First-principles data

formula  space group  case  method  result  experiment
willemite-II Si3N4  I-43d, cubic  (111)-plane biaxial strain: -1.5%  DFT (PBE)  εs 9.4  unstrained Si3N4 (amorphous): static permittivity = 7.5
MnBi2S4  -  sheet  DFT-LDA  highest spin magnetic moment among all atomic sites 4.103 Bohr magnetons  -
Ba1 O6 Pb2 Sr1  P4/mmm, tetragonal  -  DFT (PBE)  D_calc 7.551 g/cm³; average nearest-neighbour interatomic distance 2.332 angstrom; cell parameter a 4.324 angstrom; cell parameter along the c axis 8.647 angstrom; ⟨d⟩ from the Pb site to its 6 NNs 2.162 angstrom  -
Nb1 Si2 Zr1  Pmc21, orthorhombic  -  DFT (PBEsol)  V/N 16.2 Å³ per atom  -
Sr2Cu3InO7  Pmmm  at 4 GPa  r2SCAN meta-GGA  calculated band gap 0.00 eV  -
PtNi5Al2  R-3m  at 2 GPa  DFT (PBE)  cell parameter a 4.066 angstrom; cell parameter along the c axis 20.10 angstrom; D_calc 9.392 g/cm³; average nearest-neighbour interatomic distance 2.430 angstrom; d_min(Ni–first shell) 2.372 angstrom; longest Ni–X distance (X = first-shell neighbor) 3.055 angstrom  -
stannite-type CuZn2GaS4  -  -  PET-MAD-S 1.6 (machine-learned potential)  V/N 19.1 Å³ per atom  volume = 19.03 Å³/atom (299 K, diffraction)
GeC3Si6  Cm  -1% biaxial strain in the (001) plane  GFN1-xTB (tight binding)  V/N 15.2 Å³ per atom  -